Calculated properties

When GaPtDy (Pnma) is calculated with GGA-PBEsol, the a is 6.810 Å, the lattice parameter b is 4.378 Å, the length of lattice vector c is 7.636 Å, the density is 12.46 g cm⁻³, the average nearest-neighbor distance is 2.683 Å and the shortest nearest-neighbor distance is 2.583 Å.
We ran GGA-PBEsol on a substitutional Zn impurity at the Pd site (next to 2 Fe, 4 Pd and 6 Pt) in Pd5Pt5Fe2 (C2/m) (1 in 15) and found that its a is 11.55 Å, its lattice parameter b is 3.842 Å, its length of lattice vector c is 8.633 Å, its doped-site bond distance d_avg, averaged over the 12 nearest neighbours is 2.717 Å and its relative change in volume per atom is -0.227 %.
When Al2AgSrSi (Imm2) is calculated with r²SCAN, the a is 4.233 Å, the lattice parameter b is 4.439 Å, the length of lattice vector c is 11.07 Å, the density is 4.430 g cm⁻³, the average nearest-neighbor distance is 2.706 Å and the shortest nearest-neighbor distance is 2.512 Å.
When a substitutional Zn impurity at the Ni site in Sn2CuNi (Pmma) (1 in 8) is calculated with r²SCAN, the a is 5.073 Å, the lattice parameter b is 4.032 Å, the length of lattice vector c is 7.075 Å, the doped-site bond distance d_avg, averaged over the 9 nearest neighbours is 2.680 Å and the relative change in volume per atom is 0.503 %.
We ran r²SCAN on Ta8Pt (Fmmm) and found that its a is 4.667 Å, its lattice parameter b is 9.909 Å and its length of lattice vector c is 13.69 Å.
We ran GGA-PBEsol on a (110) slab of CuTiZr (about 9 Å thick) and found that its a is 4.314 Å, its lattice parameter b is 10.79 Å, its average nearest-neighbor distance is 2.608 Å and its vertical height h between the lowest and highest atoms is 6.537 Å.
When Li8IrO6 (R-3) is calculated with GGA-PBEsol, the a is 5.381 Å and the length of lattice vector c is 14.92 Å. In the lab, it shows a = 5.415, c = 15.058 Å (X-ray diffraction).
We ran r²SCAN on a substitutional In impurity at the Cd site (next to 2 S and 2 Se) in ordered CdS0.25Se0.5Te0.25 (Amm2) (25% In) and found that its a is 4.619 Å, its lattice parameter b is 8.740 Å, its length of lattice vector c is 12.12 Å, its doped-site bond distance d_avg, averaged over the 4 nearest neighbours is 2.718 Å and its relative change in volume per atom is 3.650 %.